According to HSE06@PBE, Se substituting for S in wurtzite CdS in P63mc (1 in 18) has a calculated widest gap near the Fermi level of 2.166 eV and a calculated gap between filled and empty levels of 2.166 eV. In the lab, undoped CdS (wurtzite, P63mc) shows a band gap of 2.53 eV (300 K).
At the DFT (PBEsol) level, the (0001) face of indium in R-3m, No. 166 (22.7 Å thick film) shows a density of states within about 0.2 eV of the Fermi level of 0.512 states/eV per atom.
According to DFT (PBEsol), YIn2AlO6 in R3, No. 146 has a calculated widest gap near the Fermi level of 2.556 eV and a calculated gap between filled and empty levels of 2.556 eV.
At the WC level, Si3C in P-4m2, No. 115 shows a density of states within about 0.4 eV of the Fermi level of 0.126 states/eV per atom.
According to DFT (PBEsol), a nanosheet of Pb3GeI8 has an electron affinity of 3.91 eV.
At the r2SCAN meta-GGA level, TiSi2 in Immm shows a volume of 13.9 Å³/atom. In the lab, TiSi2 (Fddd) shows a volume of 14.14 Å³/atom (diffraction).
At the DFT (PBEsol) level, the (100) face of Li4Mg in C2/m, No. 12 (13.7 Å thick film) shows a mean distance to the nearest neighbour of 2.884 Å, a distance between the film's outermost nuclei of 12.23 Å and a shortest distance between two atoms of 2.841 Å.
According to DFT (PBE), neutral bismuth on the antimony site in a sheet of BiSbTe3 (cell size N_atoms = 20) has an electron affinity of 4.40 eV.
According to r2SCAN meta-GGA, the (110) face of Pb2SSe in P4/mmm, No. 123 (12.0 Å thick film) (remark: doubtful: it includes the strain energy of another functional's geometry) has a surface energy of 0.22 J/m2.
At the rev-vdW-DF2 level, a nanosheet of CdI2-type platinum diselenide (2L) shows an ionization potential of 5.15 eV.
At the MACE-MPA-0 (machine-learned potential) level, molybdenum substituting for tungsten in tungsten tetraboride in Immm, No. 71 (1-in-6 doping, with +1.5% equibiaxial strain parallel to (001)) shows a substitution energy of -0.69 eV.
At the DFT (PBE) level, the (110) surface of rock-salt LaAs in Fm-3m (11.0 Å film) shows a density of states within about 0.2 eV of the Fermi level of 0.343 states/eV per atom.
At the PBE+D3(BJ) level, a nanosheet of ε-indium monoselenide (3L) shows a mean distance to the nearest neighbour of 2.659 Å, a height between the outermost atoms of 21.97 Å and a mean spacing of the layers of 8.295 Å.
According to DFT (PBE), NaLiSe in F-43m, No. 216 has a lattice constant a of 6.491 Å, a density of 2.644 g/cm³, a mean distance to the nearest neighbour of 2.811 Å and a mean distance from Na to its 4 nearest neighbours of 2.811 Å.
At the DFT (PBEsol) level, the (11-20) surface of YInAl2N4 in R3m (6.3 Å film) shows a mean distance to the nearest neighbour of 2.015 Å, a distance between the film's outermost nuclei of 5.269 Å and a shortest distance between two atoms of 1.864 Å.
At the PET-OMat-S+D3(BJ) (machine-learned potential) level, a neutral vacancy on the scandium sublattice in ScAl3O6 in P-3m1, No. 164 (supercell size: 40 atoms, reference: pure elements) shows a formation energy of 13.38 eV.
At the r2SCAN meta-GGA level, the (001) face of TiGeSi in C2/c, No. 15 (10.9 Å thick film) (remark: doubtful: it includes the strain energy of another functional's geometry) shows a surface energy of 1.82 J/m2.
At the r2SCAN meta-GGA level, neutral nickel on the manganese site (site 2 of 2) in Mn3NiF8 in P2/m, No. 10 (cell size N_atoms = 24) shows a net spin moment of the cell of 9 μB and a largest spin moment on one atom of 4.605 μB.
According to PBE0@PBE, the (10-10) face of wurtzite gallium nitride in P63mc, No. 186 (5.6 Å thick film) has an electron affinity of 3.33 eV. Measurements on it find an electron affinity of 4.06 eV ((10-10) face, scanning tunnelling spectroscopy in vacuum).
According to DFT (PBEsol), vanadium substituting for molybdenum (site 1 of 2) in CaPbMo2O8 in I-4, No. 82 (1/4 substitution) has a lattice constant a of 5.255 Å, a lattice constant c of 11.42 Å, a mean distance from the doped site to its 4 nearest neighbours of 1.730 Å and a change in volume per atom of -4.630 %.
According to HSE06@PBE, neutral tin on the germanium site (site 3 of 3) in Sn3Ge3N8 in Pm, No. 6 (cell size N_atoms = 28) has a calculated widest gap near the Fermi level of 1.880 eV and a calculated gap between filled and empty levels of 1.880 eV.
According to PW91, a thin film exposing the (111) face of diiridium phosphide (ca. 10 Å thick, outermost iridium exchanged for ruthenium) has a density of states within about 0.2 eV of the Fermi level of 0.797 states/eV per atom.
At the r2SCAN meta-GGA level, a neutral vacancy on the silicon sublattice in TaSiC2 in R3m, No. 160 (cell size N_atoms = 28) shows a mean outward shift of the defect site's first shell of neighbours of 0.361 Å and a largest shift of a host atom of 0.406 Å.
According to HSE06 hybrid DFT, Sc3Y2AlN6 in C2 (remark: doubtful: it includes the strain energy of another functional's geometry) has an energy of mixing from ScYN2 and ScAlN2 in the C2 structure of 60.36 meV/atom.